Q: What does PBE+D3(BJ) give for ordered AlSe0.25S0.75 (P3m1) (in the Ga4SeS3 lattice) (remark: without LO-TO splitting)?
A: The highest zone-center phonon is 486 cm⁻¹.

Task: estimate the PET-OMat-S (machine-learned potential) result for Sn2CuCoNb2 (P3m1) (remark: without LO-TO splitting).
Answer: highest zone-center phonon 225 cm⁻¹

Measurements on unstrained YbC6 (stage-1 graphite intercalation compound, P63/mmc) find a highest zone-centre phonon of 1515 cm⁻¹ (300 K, micro-Raman).
Q: What does DFT-PBEsol give for YbC6 (P63/mmc) ((0001) biaxial strain, ε = -0.75%) (remark: without LO-TO splitting)?
A: The highest zone-center phonon is 1544 cm⁻¹.

Task: estimate the EAM (force field) result for CoNi6Cu (P4/mmm) (remark: without LO-TO splitting).
Answer: highest zone-center phonon 315 cm⁻¹

Task: estimate the DFT-PBEsol result for Al3WN2 (Imm2) (remark: without LO-TO splitting).
Answer: highest zone-center phonon 669 cm⁻¹

When unstrained MoTe2 (P63/mmc) is measured, the highest zone-centre phonon is 290 cm⁻¹ (micro-Raman).
Q: What does rev-vdW-DF2 give for 2H-MoTe2 (P63/mmc) (-1% biaxial strain in the (0001) plane) (remark: without LO-TO splitting)?
A: The highest zone-center phonon is 286 cm⁻¹.

Task: estimate the DFT-PBE result for a 2D slab of ordered WSe0.5Te1.5 (+3% in-plane uniaxial strain perpendicular to the shortest lattice vector, other dimensions fixed) (remark: without LO-TO splitting).
Answer: highest zone-center phonon 257 cm⁻¹

Task: estimate the GFN1-xTB (tight binding) result for TiGa3N4 (Pm-3m) (remark: without LO-TO splitting).
Answer: highest zone-center phonon 416 cm⁻¹